Computed values

Formula & Symmetry & Case & Theory & Remark & Result & observed \\
\hline
Al2NP & P3m1 & Hg substituting for Al (3-fold site), under -0.5% of biaxial strain in the (0001) plane (on the ordered crystal's own axes), 1 in 18 & DFT-PBEsol & - & calculated gap between filled and empty levels 0.000 eV; calculated widest gap near the Fermi level 0.230 eV & - \\
wurtzite boron phosphide & - & selenium atom occupying a phosphorus lattice site, 1/18 substitution & GFN1-xTB (tight binding) & - & calculated widest gap near the Fermi level 1.425 eV; calculated gap between filled and empty levels 0.000 eV & undoped BP (adamantine, F-43m): band gap 2.0 eV (300 K) \\
LaSi2TaO8 & I-4m2 & - & DFT-PBEsol & - & calculated widest gap near the Fermi level 3.059 eV; calculated gap between filled and empty levels 3.059 eV & - \\
CaAgAs & P-62m, #189 & - & DFT-r2SCAN & - & volume 21.4 Å³/atom & volume 21.32 Å³/atom (diffraction) \\
TiVO$_{4}$ & Pc, #7 & (010) facet, t$_{film}$ = 4.6 Å & DFT-PBEsol & - & surface energy 0.81 J/m2 & - \\
RuTeSe & P2$_{1}$3, #198 & - & DFT-PBEsol & - & highest zone-centre vibration of the computed cell 257.8 cm⁻¹; energy of mixing from RuTe2 and RuSe2 in the Pa-3 structure 13.37 meV/atom & - \\
Ge$_{2}$SSe & - & neutral selenium vacancy defect in a sheet, relative to the pure elements, supercell of 32 atoms & revPBE & doubtful: it includes the strain energy of another functional's geometry & formation energy 1.41 eV & - \\
BiSb$_{5}$Se$_{3}$Te$_{6}$ & Cm, #8 & nanosheet, 1L & PBE+D3(BJ) & - & electron affinity 4.27 eV & - \\
YGa$_{2}$ & P6/mmm, #191 & (11-20) facet, t$_{film}$ = 10.6 Å & DFT-PBE & - & surface energy 1.21 J/m2 & - \\
SnSi$_{2}$Ge$_{3}$ & P3m1, #156 & gallium atom occupying a tin lattice site, 1/4 substitution & DFT-PBEsol & - & substitution energy -0.36 eV & - \\
Pb2CGe & R3m & N substituting for C, 25% N & DFT-PBE & - & density of states within about 0.4 eV of the Fermi level 0.315 states/eV per atom & - \\
ZrSeTe & P3m1, #156 & nanosheet, 3 monolayers & vdW-DF-C09 & doubtful & work function 4.96 eV & - \\
FeB (iron monoboride) & - & (001) thin film, approximately 7 Å thick, with Ga on the outermost B sites & DFT-PBEsol & - & density of states within about 0.2 eV of the Fermi level 0.716 states/eV per atom; spin polarisation near the Fermi level -35.55 %; largest spin moment on one atom 1.678 μB & - \\
MnFeNi$_{2}$ & I-4m2, #119 & (100) facet, t$_{film}$ = 5.2 Å & DFT-PBEsol & not the ground state & magnetic moment 1.93 μB/atom & - \\
Ge$_{7}$C & P-43m, #215 & - & DFT-PBE & - & density of states within about 0.4 eV of the Fermi level 0.124 states/eV per atom & - \\
InGaN$_{2}$ & R3m, #160 & - & DFT-r2SCAN & - & lattice constant a 3.360 Å; lattice constant c 16.58 Å & - \\
AlBN$_{2}$ & - & (11-20) thin film, approximately 7 Å thick, {110} in cubic notation, with arsenic replacing the outermost aluminum & DFT (LDA) & - & electron affinity 3.73 eV & - \\
CsCl-type ScRu & - & (110) facet, t$_{film}$ = 6.7 Å & DFT-PBE & - & calculated band gap 0.00 eV & - \\
ZnAuGe$_{2}$ & Pmn2$_{1}$, #31 & - & PET-OMAD-S (machine-learned potential) & doubtful: it relaxed to a cell whose proportions differ from the given one's by over 8% & volume 17.8 Å³/atom & - \\
AgCuAl$_{2}$ & R3m, #160 & - & DFT-r2SCAN & - & density of states within about 0.4 eV of the Fermi level 0.289 states/eV per atom & - \\
NbSiAs & P4/nmm, #129 & (100) facet, t$_{film}$ = 5.2 Å & DFT-PBE & doubtful: it includes the strain energy of another functional's geometry & surface energy 1.96 J/m2 & - \\
GeSi3O8 & Cmmm & Sb substituting for Si (site 1 of 2), 1 in 6 & DFT-PBEsol & doubtful & substitution energy 7.14 eV & - \\
WMo2S3Se3 & Cm & sheet, 2 layers & r²SCAN+D3(BJ) & doubtful & electron affinity 3.91 eV & - \\
MnTe$_{2}$ (manganese ditelluride) & Fd-3m, #227 & (001) facet, t$_{film}$ = 5.5 Å & DFT-PBE & - & magnetic moment 1.01 μB/atom & - \\
(100) KZn2Ga2 surface & P4/nmm, no. 129 & film 4.4 angstroms in thickness & DFT (LDA) & - & work function 2.88 eV & - \\
ZrTiTe$_{2}$P & - & nanosheet & DFT-PBEsol & - & density of states within about 0.4 eV of the Fermi level 0.445 states/eV per atom; energy of mixing from Ti2Te2P and Zr2Te2P as such sheets 24.71 meV/atom & - \\
pyrite-type magnesium ditelluride & - & (111) facet, t$_{film}$ = 12.3 Å & DFT-PBE & - & ionization potential 5.58 eV & - \\
TaP$_{4}$ & C2/c, #15 & (001) facet, t$_{film}$ = 8.3 Å & DFT-PBEsol & - & surface energy 1.19 J/m2 & - \\
NiRu & P4/mmm, #123 & - & DFT-PBEsol & - & density of states within about 0.2 eV of the Fermi level 1.321 states/eV per atom; mean Fermi velocity 3.864 10⁵ m/s & - \\
TiSi & - & (100) film, about 10 Å thick, with Al for the outermost Si & DFT-PBEsol & - & density of states within about 0.2 eV of the Fermi level 0.683 states/eV per atom & - \\
Sc$_{2}$O$_{3}$ (scandium oxide) & R-3c, #167 & lead atom occupying a scandium lattice site, 6.25% Pb-doped & DFT-PBE & - & lattice constant a 5.404 Å; lattice constant c 14.40 Å; mean distance from the doped site to its 6 nearest neighbours 2.352 Å; change in volume per atom 2.148 % & - \\
TaNbW$_{2}$Si$_{8}$ & Cmm2, #35 & - & DFT-PBEsol & - & formation energy -0.50 eV/atom & - \\